{"compound": "Ba2 Ca3 Ge1", "space_group": "R-3m, no. 166", "method": "PET-MAD-S 1.6 (machine-learned potential)", "remark": "without LO-TO splitting", "top optical phonon [cm⁻¹]": 210}
{"compound": "Al1 Ba1 In1 Pd1", "space_group": "R3m, no. 160", "method": "LDA", "energy of formation [eV per atom]": -0.53}
{"compound": "F4 La2 S2 Sr1", "space_group": "I4/mmm, no. 139", "method": "r2SCAN+rVV10", "energy of formation [eV per atom]": -3.79}
{"compound": "Ca1 Ga1 Ge1 Rh3", "space_group": "P-6m2, no. 187", "method": "PBEsol+DMFT", "largest lasting moment of a d shell in the paramagnet [μB]": 0.056, "largest instantaneous moment of a d shell [μB]": 1.136, "mass enhancement of the quasiparticles": 1.092}
{"compound": "Mo1 Si2 Ti3", "space_group": "Fmm2, no. 42", "system": "uniaxial strain ∥ [010]: +2%", "method": "HSE06", "calculated band gap [eV]": 0.00}
{"compound": "S3 Sn2 Sr1", "space_group": "C2/m, no. 12", "method": "PBEsol", "remark": "doubtful", "long-wavelength refractive index (mean over directions)": 3.944}
{"compound": "Ca1 Mg2 P2", "space_group": "P-3m1, no. 164", "system": "uniaxial strain ∥ [0001]: -3.6%", "method": "r2SCAN", "mean transverse strain [%]": 0.693}
{"compound": "Al3 As2 In1 P2", "space_group": "Pmm2, no. 25", "method": "LDA", "calculated band gap [eV]": 1.23}
{"compound": "Cd1 Cl6 In1 Tl1", "space_group": "P312, no. 149", "method": "PET-MAD-S 1.6 (machine-learned potential)", "bulk modulus [GPa]": 19}
{"compound": "Ag6 Al1 Ba2 Ga3", "space_group": "P-6m2, no. 187", "method": "PET-OMat-S (machine-learned potential)", "energy of formation [eV per atom]": -0.23}
{"compound": "O3 Y2", "space_group": "C2/m, no. 12", "lab value": "O3 Y2 (Ia-3): volume 14.87 Å³/atom (diffraction)", "method": "PBEsol", "volume [Å³ per atom]": 13.3}
{"compound": "Al2 B2 Ga1 Sb5", "space_group": "R3m, no. 160", "system": "uniaxial strain ∥ [0001]: -1.5%", "method": "vdW-DF2", "energy relative to the unstrained cell [meV/atom]": 2.072, "uniaxial stress, positive in tension [GPa]": -1.613}
{"compound": "ordered Sn0.125Ge0.125Si0.75", "space_group": "Pmm2, no. 25", "system": "external pressure of 2 GPa", "method": "GFN1-xTB (tight binding)", "remark": "without LO-TO splitting", "top optical phonon [cm⁻¹]": 482}
{"compound": "Ca1 Fe1 O8 S2", "space_group": "C2/m, no. 12", "method": "HSE06", "volume [Å³ per atom]": 12.9}
{"compound": "LaAgO", "space_group": "P4/nmm", "method": "PBEsol", "lowest optical phonon at the zone centre (negative if imaginary) [cm⁻¹]": 44.36}
{"compound": "AgAlO2", "space_group": "Pna21", "lab value": "band gap 2.95 eV (orthorhombic β)", "method": "M06-SX", "calculated band gap [eV]": 2.68}
{"compound": "Al1 Cu1 Pd2", "space_group": "I4/mmm, no. 139", "method": "PBEsol", "remark": "without LO-TO splitting", "top optical phonon [cm⁻¹]": 282}
{"compound": "Mg3 N2", "space_group": "P63/mmc, no. 194", "system": "under biaxial strain of -0.75% in the (0001) plane", "lab value": "unstrained Mg3 N2 (anti-bixbyite, Ia-3): band gap 2.8 eV", "method": "HSE12", "calculated smallest direct gap [eV]": 2.990, "energy relative to the unstrained cell [meV/atom]": 1.344, "mean in-plane stress, positive in tension [GPa]": -2.353}
{"compound": "Ba1 F6 Ni1", "space_group": "R-3m, no. 166", "method": "r2SCANh", "calculated smallest direct gap [eV]": 3.315}
{"compound": "Cu1 Mn1 Ni2", "space_group": "C2/c, no. 15", "method": "AM05", "remark": "not the ground state", "calculated band gap [eV]": 0.00}
{"compound": "GeSi8C", "space_group": "R3m", "system": "+1% biaxial strain in the (10-10) plane", "method": "r2SCAN", "volume [Å³ per atom]": 18.7}
{"compound": "Al1 Ga3 N3 P1", "space_group": "Pm, no. 6", "system": "uniaxial strain ∥ [100]: +0.8%", "method": "r2SCAN", "calculated smallest direct gap [eV]": 0.204}
{"compound": "In1 La3 Tl1", "space_group": "Imm2, no. 44", "method": "HSE06", "calculated band gap [eV]": 0.00}
{"compound": "Cr1 Si2", "space_group": "Fddd, no. 70", "lab value": "Cr1 Si2 (P6222): shear modulus 153.3 GPa (single crystal), Young's modulus 354.6 GPa (single crystal), Poisson's ratio 0.18, Debye temperature 793 K (single crystal, from elastic constants, from the single-crystal elastic constants of Nakamura)", "method": "rev-vdW-DF2", "shear modulus (Hill average) [GPa]": 135.1, "Young's modulus (Hill average) [GPa]": 330.0, "Poisson's ratio (Hill average)": 0.222, "longitudinal speed of sound in a polycrystal [km/s]": 8.641, "transverse speed of sound in a polycrystal [km/s]": 5.168, "elastic Debye temperature [K]": 747.1}
{"compound": "B1 Cu2 Ga1 O4", "space_group": "I-4, no. 82", "method": "HSE06", "volume [Å³ per atom]": 9.8}
{"compound": "LiNbO3-type ZnGeO3", "method": "r2SCAN+D3(BJ)-ATM", "calculated band gap [eV]": 2.52}
{"compound": "SnGeO4", "space_group": "Pmmm", "system": "+3% uniaxial strain along [100]", "method": "optB86b-vdW", "calculated smallest direct gap [eV]": 0.805}
{"compound": "MgTe", "space_group": "F-43m", "system": "+1% uniaxial strain along [110]", "method": "r2SCAN", "energy relative to the unstrained cell [meV/atom]": 0.395, "uniaxial stress, positive in tension [GPa]": 0.378}
{"compound": "ordered La3Zn1.5Cd0.5", "space_group": "Amm2, no. 38", "method": "PBEsol", "longitudinal speed of sound in a polycrystal [km/s]": 2.961, "transverse speed of sound in a polycrystal [km/s]": 1.748, "elastic Debye temperature [K]": 191.2}
{"compound": "TaGe", "space_group": "P3m1", "method": "PBEsol", "remark": "without LO-TO splitting", "top optical phonon [cm⁻¹]": 271}
{"compound": "Al3 Ga3 Mo2 Ni4", "space_group": "I4/mmm, no. 139", "method": "LDA", "remark": "doubtful: it includes the strain energy of another functional's geometry", "energy of formation [eV per atom]": -0.39}
{"compound": "ordered Mg0.5Cd0.5Se", "space_group": "I-42d, no. 122", "method": "PBEsol", "shear modulus (Hill average) [GPa]": 15.03, "Young's modulus (Hill average) [GPa]": 40.95, "elastic constant C11 [GPa]": 60.54, "elastic constant C12 [GPa]": 43.74, "elastic constant C13 [GPa]": 43.94}